First-principles data

compound; symmetry; system; method; remark; maximum zone-center phonon frequency (no LO-TO splitting) [cm-1]; experiment
InNbO4 (indium orthoniobate); I-4m2, no. 119; -; DFT-PBEsol; without LO-TO splitting; 647; InNbO4 (P2/c): highest zone-centre phonon 817 cm⁻¹ (powder, Raman spectroscopy)
CaYIr4; F-43m, no. 216; +1% equibiaxial strain in (001); HISS; without LO-TO splitting; 236; -
ordered HgS0.75Te0.25; R3m, no. 160; -; vdW-DF2; without LO-TO splitting; 229; -
H; P63/mmc; at 1 GPa; rVV10; without LO-TO splitting; 4362; -
Sc6RhP2; P-62m, no. 189; -; PET-OMat-S (machine-learned potential); without LO-TO splitting; 275; -
In3GaAlP5; Cm, no. 8; pressure: 4 GPa; DFT-PBEsol; without LO-TO splitting; 449; -
ordered In0.2Al0.8N; R-3m, no. 166; pressure: 4 GPa; DFT-r2SCAN; without LO-TO splitting; 832; -
L21 Fe2GaV; -; -; DFT-HSE06; without LO-TO splitting; 331; -
AuCu2Zn; I-4m2, no. 119; -; DFT-HSE06; "doubtful: differences from other cells or methods may come from unequal k-meshes, smearings or other settings; without LO-TO splitting"; 190; -
V5Pt; Cmmm, no. 65; -; HISS; without LO-TO splitting; 329; -
Sn7C; Pmm2; -0.75% uniaxial strain along [001]; DFT-HSE06; without LO-TO splitting; 527; -
NiAs-type IrSn; P63/mmc; -; DFT-HSE06; without LO-TO splitting; 175; -